Relaxed structures from a DFT study of C on O's site in Al2O3 (R-3c)

They can include metastable forms and reference structures, such as a clean host or a free molecule. Learned potentials proposed many of the starting structures, and made any amorphous part.

A periodic cell (Al32CO47, charge +5, net moment 1 μB), relaxed in HSE06 with forces of up to 0.14 eV/Å left:
80
Lattice="-4.7595 -8.2436 0 -9.5189 0 0 -4.7595 -2.7479 -8.6638" pbc="T T T"
Al -14.253 -8.23 -8.42
Al -9.47 -8.19 -8.385
Al -11.861 -4.18 -8.384
Al -7.197 -4.105 -8.402
Al -4.746 -2.739 -8.293
O -13.369 -9.631 -7.597
O -8.568 -9.609 -7.598
O -11.135 -8.367 -7.598
O -15.917 -8.293 -7.625
O -13.518 -6.746 -7.59
O -6.203 -5.443 -7.602
O -13.522 -4.22 -7.602
O -11.201 -2.64 -7.568
O -6.422 -2.627 -7.635
O -8.769 -6.742 -7.531
O -10.957 -5.508 -7.527
O -8.795 -4.231 -7.532
Al -11.869 -6.902 -6.731
Al -7.104 -6.794 -6.735
Al -9.548 -2.756 -6.728
Al -11.978 -9.642 -6.352
Al -16.583 -9.461 -6.411
Al -14.203 -5.505 -6.337
Al -9.517 -5.508 -6.125
O -15.049 -9.735 -5.451
O -10.241 -9.866 -5.392
O -12.599 -8.153 -5.446
O -7.864 -8.172 -5.417
O -10.424 -6.925 -5.373
O -15.183 -6.815 -5.45
O -12.622 -5.571 -5.406
O -7.839 -5.589 -5.377
O -10.291 -4.007 -5.373
O -5.482 -3.873 -5.434
O -8.058 -2.749 -5.411
C -4.963 -2.748 -5.409
Al -14.277 -8.232 -4.699
Al -9.444 -8.235 -4.487
Al -7.218 -4.098 -4.472
Al -11.824 -4.279 -4.413
Al -11.864 -6.946 -4.089
Al -7.11 -6.838 -4.093
Al -9.548 -2.74 -4.096
O -6.197 -8.231 -3.297
O -13.528 -6.996 -3.292
O -11.199 -2.854 -3.255
O -8.796 -1.263 -3.292
O -10.962 -8.297 -3.222
O -8.757 -6.993 -3.233
O -11.158 -5.445 -3.198
O -6.376 -5.37 -3.226
O -8.61 -4.108 -3.227
O -3.809 -4.13 -3.226
O -6.42 -2.867 -3.188
O -4.004 -1.274 -3.221
Al -4.745 -2.756 -2.53
Al -9.493 -5.51 -2.404
Al -4.71 -5.549 -2.439
Al -7.197 -1.391 -2.421
Al -2.341 -1.316 -2.44
Al -14.268 -8.246 -2.152
Al -9.491 -8.204 -1.897
Al -11.854 -4.159 -1.864
Al -7.174 -4.127 -1.887
O -5.422 -4.133 -1.153
O -3.209 -2.652 -1.151
O -7.845 -8.379 -1.091
O -10.228 -6.763 -1.075
O -12.835 -5.496 -1.08
O -8.05 -5.496 -1.08
O -10.227 -4.231 -1.085
O -7.846 -2.616 -1.069
O -5.6 -1.466 -1.142
O -12.725 -8.343 -1.009
O -5.422 -6.864 -1.005
O -10.36 -1.284 -1.018
Al -7.174 -6.865 -0.272
Al -11.854 -6.834 -0.296
Al -9.491 -2.789 -0.263
Al -4.75 -2.745 -0.007

A periodic cell (Al32CO47, charge +6), relaxed in DD-RSH-CAM with forces of up to 0.23 eV/Å left:
80
Lattice="-4.7595 -8.2436 0 -9.5189 0 0 -4.7595 -2.7479 -8.6638" pbc="T T T"
Al -14.262 -8.233 -8.437
Al -9.459 -8.199 -8.381
Al -11.865 -4.181 -8.384
Al -7.186 -4.103 -8.392
Al -4.737 -2.745 -8.302
O -13.396 -9.646 -7.624
O -8.56 -9.614 -7.603
O -11.141 -8.376 -7.593
O -15.913 -8.284 -7.628
O -13.491 -6.766 -7.615
O -6.19 -5.446 -7.588
O -13.527 -4.238 -7.611
O -11.204 -2.644 -7.562
O -6.408 -2.629 -7.615
O -8.769 -6.742 -7.532
O -10.946 -5.505 -7.533
O -8.789 -4.237 -7.533
Al -11.838 -6.897 -6.735
Al -7.105 -6.789 -6.738
Al -9.567 -2.779 -6.735
Al -12.085 -9.593 -6.416
Al -16.554 -9.434 -6.423
Al -14.162 -5.603 -6.396
Al -9.514 -5.51 -6.137
O -15.026 -9.736 -5.456
O -12.602 -8.144 -5.455
O -15.176 -6.823 -5.454
O -10.157 -9.849 -5.439
O -7.855 -8.167 -5.408
O -10.418 -6.919 -5.369
O -12.615 -5.577 -5.416
O -7.844 -5.598 -5.371
O -10.266 -4.006 -5.368
O -5.401 -3.89 -5.377
O -8.007 -2.75 -5.412
C -5.408 -2.747 -5.389
Al -14.27 -8.231 -4.686
Al -9.401 -8.138 -4.428
Al -11.793 -4.308 -4.402
Al -7.327 -4.152 -4.409
Al -11.865 -6.95 -4.086
Al -7.08 -6.842 -4.089
Al -9.568 -2.716 -4.089
O -6.186 -8.231 -3.292
O -13.529 -6.995 -3.291
O -11.203 -2.851 -3.262
O -8.789 -1.257 -3.292
O -10.949 -8.292 -3.236
O -8.731 -6.972 -3.211
O -11.153 -5.453 -3.194
O -6.383 -5.362 -3.231
O -8.636 -4.092 -3.2
O -3.798 -4.123 -3.224
O -6.402 -2.861 -3.214
O -4.007 -1.258 -3.212
Al -4.734 -2.751 -2.515
Al -9.502 -5.507 -2.387
Al -4.697 -5.537 -2.445
Al -7.186 -1.392 -2.432
Al -2.343 -1.313 -2.442
Al -14.259 -8.245 -2.151
Al -9.486 -8.209 -1.871
Al -11.859 -4.158 -1.859
Al -7.165 -4.13 -1.858
O -5.42 -4.126 -1.165
O -3.21 -2.65 -1.159
O -5.594 -1.471 -1.15
O -7.835 -8.383 -1.082
O -10.231 -6.762 -1.079
O -12.838 -5.497 -1.079
O -8.052 -5.498 -1.08
O -10.232 -4.232 -1.081
O -7.834 -2.612 -1.081
O -12.725 -8.344 -1.003
O -5.417 -6.87 -0.997
O -10.355 -1.28 -1.01
Al -7.164 -6.866 -0.302
Al -11.858 -6.836 -0.301
Al -9.485 -2.783 -0.291
Al -4.742 -2.747 -0.009

A periodic cell (Al32CO47, charge +5, net moment 1 μB), relaxed in DD-RSH-CAM:
80
Lattice="-4.7595 -8.2436 0 -9.5189 0 0 -4.7595 -2.7479 -8.6638" pbc="T T T"
Al -14.252 -8.228 -8.422
Al -9.466 -8.19 -8.385
Al -11.865 -4.181 -8.382
Al -7.196 -4.1 -8.401
Al -4.744 -2.735 -8.302
O -6.42 -2.621 -7.654
O -13.365 -9.627 -7.594
O -8.558 -9.606 -7.619
O -11.134 -8.365 -7.597
O -15.914 -8.29 -7.624
O -13.519 -6.741 -7.589
O -6.202 -5.441 -7.602
O -13.529 -4.223 -7.618
O -11.198 -2.638 -7.567
O -8.769 -6.739 -7.533
O -10.955 -5.507 -7.529
O -8.796 -4.228 -7.535
Al -11.867 -6.902 -6.732
Al -7.104 -6.785 -6.735
Al -9.549 -2.756 -6.726
Al -11.985 -9.64 -6.355
Al -16.571 -9.448 -6.42
Al -14.201 -5.509 -6.342
Al -9.517 -5.511 -6.124
O -15.043 -9.73 -5.457
O -12.602 -8.148 -5.45
O -15.187 -6.818 -5.453
O -10.262 -9.874 -5.393
O -7.864 -8.175 -5.419
O -10.427 -6.923 -5.37
O -12.622 -5.568 -5.405
O -7.842 -5.594 -5.373
O -10.284 -4.012 -5.367
O -5.504 -3.867 -5.432
O -8.064 -2.749 -5.411
C -4.999 -2.749 -5.41
Al -14.276 -8.23 -4.699
Al -9.441 -8.231 -4.482
Al -7.225 -4.101 -4.468
Al -11.812 -4.292 -4.404
Al -11.864 -6.955 -4.089
Al -7.108 -6.837 -4.092
Al -9.549 -2.74 -4.097
O -6.196 -8.231 -3.296
O -13.528 -6.998 -3.289
O -11.197 -2.856 -3.256
O -8.797 -1.266 -3.289
O -10.962 -8.299 -3.222
O -8.759 -6.997 -3.234
O -11.155 -5.448 -3.198
O -6.375 -5.373 -3.227
O -8.605 -4.112 -3.229
O -3.798 -4.133 -3.206
O -6.419 -2.875 -3.168
O -4.01 -1.271 -3.205
Al -4.742 -2.76 -2.521
Al -9.492 -5.511 -2.402
Al -4.706 -5.548 -2.439
Al -7.197 -1.396 -2.422
Al -2.345 -1.315 -2.442
Al -14.267 -8.248 -2.158
Al -9.491 -8.206 -1.894
Al -11.854 -4.158 -1.858
Al -7.172 -4.128 -1.886
O -5.419 -4.13 -1.153
O -3.21 -2.65 -1.153
O -7.844 -8.378 -1.091
O -10.226 -6.762 -1.077
O -12.832 -5.496 -1.08
O -8.052 -5.497 -1.08
O -10.225 -4.232 -1.083
O -7.845 -2.616 -1.069
O -5.599 -1.47 -1.141
O -12.725 -8.344 -1.009
O -5.419 -6.868 -1.006
O -10.359 -1.28 -1.019
Al -7.172 -6.864 -0.274
Al -11.854 -6.835 -0.302
Al -9.491 -2.786 -0.267
Al -4.748 -2.743 -0.002
